Calculated properties

## Li9Mg2GeO3 [#164]
GGA-PBEsol results
E_form: -0.97 eV/atom

## Ti2ZrSe5Te [P3m1]
rev-vdW-DF2 results
cell volume per atom: 23.6 Å³ per atom

## Ca3HfSnO7 [#107]
AK13 results
hole effective mass mh* harmonically averaged over directions: 1.570 m_0

## AlGaS2 [#8], on the lattice of AlGaSe2
TASK results
calculated minimum vertical band gap: 3.074 eV

## C2H9N4O4As [#9], at 0.5 GPa
HSE06+BSE results
binding energy of the lowest zero-momentum exciton: 2.486 eV
lowest optically allowed excitonic transition energy: 4.869 eV
BSE refractive index at 589 nm: 1.775

## ZrPt3 [#221], on the lattice of LaPt3
LDA results
calculated VBM–CBM gap: 0.00 eV

## NiPbTeO6 [P312]
HSE results
calculated VBM–CBM gap: 1.19 eV

## AgCu2Al4 [#166], at 2 GPa
r²SCAN results
electronic density of states near the Fermi level (within about 0.2 eV): 0.262 states/eV per atom

## Cr4Sn [#87]
GGA-PBEsol results
elastic constant C33: 381.4 GPa
elastic constant C44: 118.1 GPa
νH: 0.292
longitudinal sound velocity vl (polycrystalline): 6.609 km s⁻¹
speed of sound (shear waves, polycrystal): 3.582 km s⁻¹
θD from elastic constants: 508.9 K

## wurtzite zinc telluride
DD-r2SCANH results
calculated minimum vertical band gap: 2.387 eV
experimental value: ZnTe (P63mc): band gap = 2.3 eV (nanostructure, micro-photoluminescence of single nanowires at room temperature)

## Cu2ZnSnSTe3 [#8]
GGA-PBEsol results
electronic density of states near the Fermi level (within about 0.2 eV): 0.086 states/eV per atom

## TiWNiAl5 [#3]
GGA-PBEsol results
E_form: -0.27 eV/atom

## AcInOSe2 [P4/nmm]
MS2 results
calculated VBM–CBM gap: 1.40 eV

## Rh2B3 [P63/mmc]
GGA-PBEsol results
lowest Γ-point phonon frequency excluding acoustic modes (imaginary reported as negative): 103.3 cm^-1

## Cu3AgPb2Te6 [P1]
OFR2 results
electronic density of states near the Fermi level (within about 0.4 eV): 0.541 states/eV per atom

## MgMoF6 [P-31c], +1.6% biaxial strain in the (0001) plane
mBEEF results
maximum spin magnetic moment on a single atom: 1.747 μB

## C4H6N2Te2Ge [#59], at 2 GPa
HSE06+D3(BJ) results
calculated minimum vertical band gap: 2.992 eV

## MnAg3 [#221]
GGA-PBEsol results
remark: not the ground state
electronic density of states near the Fermi level (within about 0.2 eV): 0.628 states/eV per atom
⟨vF⟩: 5.185 10⁵ m/s
spin polarisation near the Fermi level: -50.34 %
Hill-averaged shear modulus GH: 30.86 GPa
Young's modulus E in the Hill approximation: 84.80 GPa
elastic constant C11: 130.6 GPa

## Ti3TeSe [#63], on the lattice of V3TeSe
r2SCAN+D3(BJ) results
average nearest-neighbour interatomic distance: 2.567 Å
d_avg (Ti site to first-shell neighbours): 2.815 Å

## CdSnO3 [R-3c], +2% biaxial strain in the (0001) plane
SevenNet-0+D3(BJ) (machine-learned potential) results
cell volume per atom: 12.9 Å³ per atom

## Nb2Ni5Pd5 [Pmmm]
r²SCAN results
unit cell dimension a: 3.717 Å
cell length b: 3.850 Å
length of lattice vector c: 11.32 Å
density ρ: 10.37 g cm⁻³
average nearest-neighbour interatomic distance: 2.624 Å

## Ba2Zn2GeSn [#187], -1.5% uniaxial strain along [0001]
r²SCAN results
calculated VBM–CBM gap: 0.00 eV

## NiTa2O6 [P-421m]
GGA-PBEsol results
maximum spin magnetic moment on a single atom: 1.539 μB
median optical transition energy: 5.564 eV
energy relative to the ordered P42/mnm structure: 9.717 meV atom⁻¹
experimental value: NiTa2O6 (P42/mnm): ordered moment = 1.93 μB (for Ni, at 2 K, by neutron diffraction, on a powder)

## wurtzite cadmium(II) sulfide, +1% biaxial strain in the (10-10) plane
GGA-PBEsol results
remark: doubtful
average ε∞: 6.319
isotropically averaged refractive index n(λ → ∞): 2.514
experimental value: unstrained CdS (P63mc): refractive index = 2.34 (at 1064 nm); unstrained CdS (wurtzite, P63mc): electronic permittivity = 5.4

## α-Sn [Fd-3m]
GFN1-xTB (tight binding) results
cell volume per atom: 34.4 Å³ per atom
experimental value: volume = 34.19 Å³/atom (diffraction)

## Be2SnGeBi4 [#82]
MACE-MPA-0 (machine-learned potential) results
bulk modulus B0: 43 GPa

## VMoCr2C2 [#6]
SevenNet-l3i5 (machine-learned potential) results
Hill-averaged shear modulus GH: 70.23 GPa
Young's modulus E in the Hill approximation: 192.4 GPa
νH: 0.370
longitudinal sound velocity vl (polycrystalline): 6.996 km s⁻¹
speed of sound (shear waves, polycrystal): 3.178 km s⁻¹
θD from elastic constants: 480.5 K

## Ga2In2B2AsSb5 [#25], at 4.5 GPa
GGA-PBEsol results
cell volume per atom: 23.8 Å³ per atom

## InSnBi [#8]
GGA-PBEsol results
cell volume per atom: 30.3 Å³ per atom

## Co4Pt5Cu [#123], +2% biaxial strain in the (001) plane
r²SCAN results
electronic density of states near the Fermi level (within about 0.2 eV): 0.767 states/eV per atom
spin polarisation near the Fermi level: -62.08 %
maximum spin magnetic moment on a single atom: 2.227 μB
atomic orbital magnetic moment (most magnetic element): 0.106 μB
strain energy Es: 11.27 meV atom⁻¹
avg. in-plane stress (+ = tension): 5.994 GPa

## Mo2ReSnS8 [Amm2]
r2SCAN+D3(BJ) results
electronic density of states near the Fermi level (within about 0.4 eV): 0.268 states/eV per atom
total energy minus that of the Pmm2 configuration in which 57% of pairs are unlike: -7.786 meV atom⁻¹

## TiRhCoCd [#216]
HISS results
bulk modulus B0: 196 GPa